First-principles data

Within HSE06, NaRb$_{2}$Te$_{4}$Tl (P$\bar{6}$m2) is found to have a calculated band gap of 1.32 eV.
Within DD-r2SCANH with spin-orbit coupling, cesium hexafluoroplatinate(IV) (Cs$_{2}$PtF$_{6}$) (P$\bar{3}$m1) is found to have a calculated band gap of 8.01 eV.
Within r²SCAN, BiCsHf$_{2}$O$_{6}$ (Pmm2) is found to have a calculated band gap of 3.92 eV.
Within HSE06, Au$_{4}$ClI$_{3}$ (Imm2) is found to have a calculated band gap of 2.23 eV.
Within HSE06, 4H-zinc sulfide is found to have a calculated band gap of 3.41 eV. In the lab, it shows a band gap of 3.85 eV (4H).
Cs$_{2}$F$_{5}$NW (I4mm) was studied in r²SCAN, where its calculated band gap equals 3.33 eV.
tin thiohypodiphosphate (Sn$_{2}$P$_{2}$S$_{6}$) (Cm) was studied in r2SCAN+rVV10, where its calculated band gap equals 2.17 eV.
Within HSEsol, Mg$_{2}$STe (I$\bar{4}$2d) is found to have a calculated band gap of 3.32 eV.
Within HSE06, Ba$_{2}$Cu$_{3}$FeO$_{8}$Sr$_{2}$ (P$\bar{4}$m2) is found to have a calculated band gap of 2.65 eV.
Within evGW0, IrLiS$_{2}$ (P3m1) is found to have a calculated band gap of 2.26 eV.
double perovskite O$_{6}$SbScSr$_{2}$ (P2$_{1}$/c) was studied in r²SCAN, where its calculated band gap equals 4.54 eV.
Within r²SCAN, GdAlO3 (R-3c) is found to have a calculated band gap of 4.53 eV. When GdAlO3 (Pnma) is measured, the optical gap is 7.08 eV (host exciton energy).